DFT results

Formula & Symmetry & System & Method & Volume [Å³/atom] & experimental value \\
\hline
Ge & P43212 & - & SevenNet-0 (machine-learned potential) & 21.5 & volume 20.45 Å³/atom (diffraction) \\
La2Ir3Ga & R-3m & - & r2SCAN meta-GGA & 19.2 & - \\
Ag2SrO2 & C2/c & - & AM05 & 17.1 & - \\
Mg2ZnN2 & I4/mmm & -1.2% biaxial strain in the (100) plane & DFT (PBEsol) & 11.6 & - \\
CaCo2SiSb & I4mm & -1.2% biaxial strain in the (001) plane & r2SCAN meta-GGA & 16.8 & - \\
Cs2NaSbBr6 & Fm-3m & - & HSE06 hybrid DFT & 37.5 & - \\
Hg2Br3I & Cm & - & DFT-LDA & 30.1 & - \\
In4GaAs5 & R3m & - & TM & 27.0 & - \\